We ran r2SCAN0 on Al2HfO5 (space group Cmcm) and found that its theoretical band gap is 8.08 eV.
We ran r²SCAN on Y2Ti(AsF6)4F6 (space group C2/m) and found that its mean surface energy of the equilibrium shape is 0.12 J/m², its share of the equilibrium shape on its main form of face is 54 %, its flatness of the equilibrium shape is 2.85, its elongation of the equilibrium shape is 1.32 and its formation energy of a 5 nm particle is -2.882 eV per atom.
We ran GGA-PBEsol on Y4Hf6Ga2N5 (201) (space group C2/m) and found that its surface energy is 1.75 J/m2.
We ran r²SCAN on Sr6Zr3O10S2 (100) (space group P21/c) and found that its surface energy is 0.38 J/m2.
When CsRb3InHf2ZrSbO12 (space group P1) is calculated with GGA-PBEsol, the net moment is 0.00 μB/atom.
When Ti4Tl2C3 (space group P-3m1) is calculated with r²SCAN, the net moment is 0.00 μB/atom.
We ran r2SCAN+rVV10 on Al2TeSe2 (space group Cc) and found that its bulk modulus is 35 GPa.
When LaO(O2) (space group P-4m2) is calculated with r²SCAN, the largest atomic moment is 0.30 μB, the magnetisation is 0.00 T and the lead of parallel spins over the best other order is -1.1 meV per magnetic atom.
We ran r2SCAN+U on Cu3Fe4V6O24 (space group P-1) and found that its volume is 12.4 Å³/atom. Experimentally, Cu3Fe4V6O24 (P-1) has a volume of 12.48 Å³/atom (diffraction).
We ran r2SCAN+rVV10 on LaAs2 (space group P21/c) and found that its net moment is 0.00 μB/atom.
When HfTi14Sn4TcO40 (space group P-1) is calculated with r²SCAN, the shear modulus is 101 GPa and the Young's modulus is 259 GPa.
When Ti2Mo2GeC3 (space group P63/mmc) is calculated with r²SCAN, the density is 7.11 g/cm³, the energy above competing phases is 36 meV/atom, the cohesive energy is 6.49 eV/atom and the states at Fermi level is 0.51 per eV per atom.
We ran r2SCAN+rVV10 on Ag2TiSbSe4 (space group Imma) (remark: the magnetic order is undecided) and found that its largest atomic moment is 0.92 μB, its magnetisation is 0.07 T, its size of the spin polarisation at Fermi level is 95 % and its lead of parallel spins over the best other order is 0.0 meV per magnetic atom.
We ran r2SCANh on CuTiS2 (space group R3m) and found that its theoretical least direct gap is 1.00 eV, its density is 4.27 g/cm³ and its energy above competing phases is 48 meV/atom.
When Ta6In3C4 (space group P-6m2) is calculated with GGA-PBEsol, the shear modulus is 114 GPa and the Young's modulus is 286 GPa.
When orthorhombic CaBi2Ta2O9 (311) is calculated with r²SCAN, the surface energy is 1.03 J/m2.
We ran r2SCAN+rVV10 on HgAsP (space group R3m) and found that its bulk modulus is 30 GPa.
We ran r²SCAN on TiTa2Co2CuInSn2 (space group Imm2) and found that its shear modulus is 81 GPa and its Young's modulus is 207 GPa.
We ran r²SCAN on O at infinite dilution in TiTc2N4 (space group Pnnm) and found that its heat of solution of O on N's site is -2.68 eV, its heat of solution of O on N's site at saturation is 0.33 eV and its change of volume by one atom of O on N's site is 1.3 Å³.
When Ba2Sr2In2N (space group I41/amd) is calculated with r2SCAN+rVV10, the elongation of the equilibrium shape is 1, the flatness of the equilibrium shape is 1.02, the share of the equilibrium shape on its main form of face is 23 %, the mean surface energy of the equilibrium shape is 0.61 J/m², the formation energy of a 5 nm particle is -0.472 eV per atom and the sphericity of the equilibrium shape is 0.96.
When ZnTaNbO6 (space group Cm) is calculated with r²SCAN, the energy of formation is -2.70 eV/atom.
When MgInAsTe (space group R3m) is calculated with r2SCAN+rVV10, the energy of formation is -0.65 eV/atom.
When TaCoSi (101) (space group Pnma) (no spin) is calculated with GGA-PBEsol, the work function is 4.27 eV.
We ran r²SCAN on Ti2CuGa5 (space group P4/mmm) and found that its energy of formation is -0.41 eV/atom.
When Tl23Cu8MoBr48 (space group P1) is calculated with r2SCAN+U+rVV10, the volume is 29.9 Å³/atom.
We ran r²SCAN on Zn8Ga4TaSb3N16 (1-10) (space group P1) and found that its surface energy is 1.45 J/m2.
We ran r2SCAN+rVV10 on GaTe (space group R3m) and found that its theoretical least direct gap is 1.10 eV. Experiment gives GaTe (P63/mmc) a smallest direct gap of 1.45 eV (film, optical transmission).
When YO(OH) (space group I4/m) is calculated with HSE, the theoretical least direct gap is 4.68 eV.
When B2 CoAl (space group Pm-3m) is calculated with r2SCAN, from the Fermi surface, the mean plasma frequency is 4.28 eV.
When LaY2SbN (space group Cmcm) is calculated with r²SCAN, the energy of formation is -1.22 eV/atom.
We ran r²SCAN on Na8GaAl4HSi6BO26F (space group P1) and found that its depth of the self-trapped hole's level is 3.43 eV and its hole self-trapping energy is 1.68 eV.
When Cu3PSe2S2 (space group Pmn21) is calculated with HSE, the theoretical band gap is 1.79 eV.